DFT results

When Mn3Rh in Pmma is calculated with r²SCAN, the cell volume per atom is 14.1 Å³/atom.

When Bi5O7I (C2/m) is measured, the volume is 18.93 Å³/atom (diffraction). When monoclinic Bi5O7I is calculated with HSE06+D3, the cell volume per atom is 18.1 Å³/atom.

We ran HSE06 on RbCu2As in I41/amd and found that its calculated lowest direct bandgap is 1.84 eV and its mass per unit volume is 4.22 g/cm3.

When CeNi6In3 in P6/mmm is calculated with PBE, the mass per unit volume is 8.62 g/cm3, the signed distance to the hull of all other phases (positive above) is 109 meV per atom, the cohesive energy is 4.17 eV per atom and the Fermi-level density of states is 1.03 per eV per atom.

Experiment gives B3O3F3 (phase not stated) a formation enthalpy of -2454 kJ/mol (298.15 K, solution calorimetry). When B4O4F4 in I4/mmm is calculated with r²SCAN0, the ΔHf is -2.80 eV per atom.

We ran r²SCAN on U2TiTaN6 in C2/m (remark: the magnetic order is undecided) and found that its net magnetization is 0.00 μB per atom.

We ran r²SCAN on MnZrO3 in R3c and found that its mass per unit volume is 5.32 g/cm3, its signed distance to the hull of all other phases (positive above) is 42 meV per atom and its cohesive energy is 6.45 eV per atom.

When SrCu2Sb2 in P4/nmm is calculated with r²SCAN, the shear modulus of elasticity is 21 GPa and the E is 57 GPa.

When Ca2(CN2)Te in C2/m is calculated with a fit to the RPA's screening (on r²SCAN's bands), the screening wave vector is 1.25 Å⁻¹.

When Cr2O3F in P1 is calculated with r²SCAN+U, the mass per unit volume is 4.79 g/cm3, the signed distance to the hull of all other phases (positive above) is 30 meV per atom and the Fermi-level density of states is 0.09 per eV per atom.

Experiment gives FeSb2 (Pnnm) a density of 8.16 g/cm³ (loellingite, 298 K). When iron diantimonide in Pnnm is calculated with r²SCAN, the mass per unit volume is 7.84 g/cm3, the signed distance to the hull of all other phases (positive above) is 72 meV per atom, the cohesive energy is 3.18 eV per atom and the Fermi-level density of states is 0.20 per eV per atom.

When Na2NbF6 (P42/mnm) is measured, the volume is 14.51 Å³/atom (diffraction). When Na2NbF6 in P42/mnm is calculated with PBE, the cell volume per atom is 15.2 Å³/atom.

We ran PBE on PrB12 in Fm-3m (remark: 4f moments left out) and found that its net magnetization is 0.00 μB per atom.

We ran r²SCAN on KRu2Ge2 in I4/mmm and found that its cell volume per atom is 20.2 Å³/atom.

When mercuric bromoiodide in Cmc21 is calculated with r²SCAN+D4, the ΔHf is -0.45 eV per atom.

We ran r²SCAN on RbSbO3 in R-3 and found that its cell volume per atom is 16.6 Å³/atom.